TiMoN2 in P-3m1 / r²SCAN / average volume per atom 9.8 Å³ per atom
NbO<sub>4</sub>V in I-4m2 / GGA-PBEsol / net magnetic moment μ 0.30 μB/atom
K3ScV2O8 in P-3m1 / r²SCAN / net magnetic moment μ 0.00 μB/atom
GeSi3 in R3m, +3% biaxial strain in the (0001) plane / GGA-PBE / lowest Γ-point phonon frequency excluding acoustic modes (imaginary reported as negative) 94.50 cm⁻¹
Hg<sub>3</sub>Mg<sub>2</sub>SeTe<sub>4</sub> in Imm2 / PET-MAD-S 1.6 (machine-learned potential) / Hill shear modulus 12.42 GPa / Young's modulus (Voigt–Reuss–Hill average) 33.67 GPa / Poisson's ratio (Voigt–Reuss–Hill average) 0.355 / polycrystalline longitudinal sound velocity 3.006 km s⁻¹ / transverse elastic wave velocity in the polycrystal 1.424 km s⁻¹ / Debye temperature from elastic constants 147.8 K
BiLiO<sub>2</sub> in R-3m / GGA-PBE / average volume per atom 13.8 Å³ per atom; vs observed: BiLiO2 (Ibam): volume 14.51 Å³/atom (diffraction)
sodium tetrathiotantalate in I-43m / GGA-PBE / average volume per atom 23.4 Å³ per atom
C<sub>2</sub>N<sub>2</sub>Nb<sub>3</sub>Zr in P-3m1, P-3m1 order with 25% unlike pairs / r²SCAN / average volume per atom 11.3 Å³ per atom